First-principles data

PBE run on (0001) dhcp gold surface, film thickness 16.7 Å finished: density of electronic states g(E) within roughly 0.2 eV on either side of the Fermi level = 0.323 states/eV per atom
PBEsol run on (101̄0) K₂HgAs surface (P6₃/mmc), film thickness 13.5 Å finished: surface energy γ = 0.1 J m-2
r2SCAN run on ordered Sn₀.₂₅Ge₀.₃₇₅Si₀.₃₇₅ (Pm), neutral Sn_Si defect (next to 1 Ge and 3 Sn), 32-atom host supercell finished: density of electronic states g(E) within roughly 0.4 eV on either side of the Fermi level = 0.076 states/eV per atom
PW91 run on Ta (Im-3m), (110) surface, 16.4 Å film finished: computed energy band gap = 0.0 eV; vs measured: bulk Ta (Im-3m): band gap 0 eV (a metal, no gap)
rVV10 run on NbWSe₂Te₂ (P6̄m2), neutral Nb_W defect, 24-atom host supercell finished: average displacement of first-nearest-neighbor atoms away from the defect site = 0.031 Å, largest atomic shift in the host crystal = 0.033 Å
r2SCAN run on half-Heusler yttrium platinum bismuthide finished: lattice parameter a = 6.706 Å; vs measured: a = 6.65 Å (half-Heusler, powder X-ray diffraction)
r2SCAN run on (001) rock-salt hafnium nitride surface (Fm3̄m), film thickness 9.0 Å finished: surface energy γ = 1.7 J m-2
optB88-vdW run on HfZrMoN₃ (P3m1), neutral Vac_N defect (site 1 of 6), 48-atom host supercell finished: density of electronic states g(E) within roughly 0.4 eV on either side of the Fermi level = 0.425 states/eV per atom
PBEsol run on (101̄0) CrFe₂ surface (P3̄m1), film thickness 6.9 Å finished: work function φ = 4.6 eV
EAM (force field) run on TiCuAl4 (P4/nmm) (remark: doubtful: it relaxed to a cell whose proportions differ from the given one's by over 8%) finished: lowest optical-branch frequency at the BZ center (negative for an imaginary mode) = 40.44 cm^-1
PBE+D3(BJ) run on Al₈Te₂Se₃S₃ (P3m1) finished: ρ = 3.389 g/cm³, average distance from each atom to its closest neighbor = 2.455 Å, lattice parameter a = 3.748 Å, cell parameter along the c axis = 32.39 Å, average distance from Al to its 4 nearest neighbors = 2.485 Å
MS2 run on 1T-hafnium disulfide, 2D slab, number of layers: 3 finished: IP = 6.6 eV
r2SCAN run on (100) K₃AuGe₄ surface (Pmmn), film thickness 6.6 Å finished: conduction band minimum below the vacuum level = 1.8 eV
r2SCAN run on InGaAl₂N₄ (P4̄2m), neutral Vac_In defect, 32 atoms per supercell, pure elements as reference finished: defect formation enthalpy ΔH_f = 5.8 eV
PBE+D3(BJ) run on NaLiH₈N₆C₆O₈ (P1) finished: ρ = 1.878 g/cm³, average distance from each atom to its closest neighbor = 1.215 Å, lattice parameter a = 3.481 Å, length of lattice vector b = 9.088 Å, cell parameter along the c axis = 9.088 Å, average distance from Na to its 11 nearest neighbors = 2.604 Å
PBEsol run on VN (F-43m), (110) surface, 13.8 Å film finished: density of electronic states g(E) within roughly 0.2 eV on either side of the Fermi level = 0.798 states/eV per atom